Calculated properties

Within rVV10, ZnGeN2 [P-6m2] is found to have a mean atomic volume of 14.1 Å^3/atom. When ZnGeN2 (Pna21) is measured, the volume is 11.40 Å³/atom (diffraction). MgPb3 [Pm-3m] was studied in DFT-PBEsol, where its compression modulus equals 47 GPa. Within MS2, TiTa$_2$Nb$_2$Ru$_5$ intermetallic [P4/mmm] (at 7.5 GPa) is found to have an average DOS within approximately ±0.2 eV of the Fermi level of 0.864 states/eV per atom. MnTi2S2Se2 [C2/m] was studied in SevenNet-0 (machine-learned potential), where its Voigt–Reuss–Hill shear modulus equals 31.62 GPa and its polycrystalline Young's modulus (Hill) equals 80.11 GPa. RbMn3As5O19 [Cm] was studied in PBE+U, where its formation enthalpy equals -1.69 eV atom⁻¹. WMoSe$_4$ (tungsten molybdenum selenide) [P$\bar{6}$m2] was studied in rev-vdW-DF2, where its compression modulus equals 50 GPa. A sheet of Sn$_2$SSe (+2.4% uniaxial strain along a shortest lattice vector, other dimensions held) was studied in PET-OMAD-S (machine-learned potential), where its strain energy per atom equals 3.477 meV per atom and its uniaxial stress (tension positive) equals 1.055 N/m. YSc3Ga3N7 [R3m] (on the lattice of YSc3In3N7) was studied in DFT-PBEsol, where its computed minimum direct band gap equals 1.191 eV. tetragonal Sr2HfNbO6 [#87] ((100) in-plane biaxial strain of -1.5%) was studied in DFT-PBEsol, where its average DOS within approximately ±0.2 eV of the Fermi level equals 0.233 states/eV per atom, its strain energy per atom equals 6.605 meV per atom and its average in-plane stress (σ$_{xx}$ + σ$_{yy}$)/2 (tensile > 0) equals -5.274 GPa. Within DFT-r2SCAN, CrMnSnO$_6$ (chromium manganese tin oxide) [P4$_2$nm] is found to have a maximum local spin moment of 2.930 Bohr magnetons. zinc-blende CdS [F-43m] was studied in PET-OMat-S (machine-learned potential), where its mean atomic volume equals 26.1 Å^3/atom. As measured, CdS (F-43m) has a volume of 24.81 Å³/atom (diffraction). MgZnIn$_4$N$_4$F$_4$ [F$\bar{4}$3m] (on the lattice of MgZnSc4N4F4) was studied in DFT-PBE (remark: doubtful), where its average DOS within approximately ±0.4 eV of the Fermi level equals 0.211 states/eV per atom. CuSbS2 [P3m1] was studied in DFT-PBEsol, where its formation enthalpy equals -0.06 eV atom⁻¹. In experiments on CuSbS2 (Pnma), the formation enthalpy is -126.9 kJ/mol (powder, 298 K, EMF with a Cu+ solid electrolyte). Within HSEsol, α-cristobalite SiO$_2$ is found to have a computed bandgap energy of 7.36 eV. Measurements on SiO2 (phase not stated) find a band gap of 9.0 eV (300 K). Within DFT (LDA), Sb$_2$Se$_2$Te [R$\bar{3}$m] (+2% biaxial strain in the (0001) plane, other dimensions held) (remark: without LO-TO splitting) is found to have a top zone-centre optical mode of 182 cm^-1. HgIn$_2$Se$_4$ (mercury indium selenide) [I$\bar{4}$] (-0.75% biaxial strain in the (001) plane) was studied in DFT-PBE, where its wavenumber of the lowest-lying optical phonon at the Brillouin zone centre (negative if imaginary) equals 43.46 cm^-1.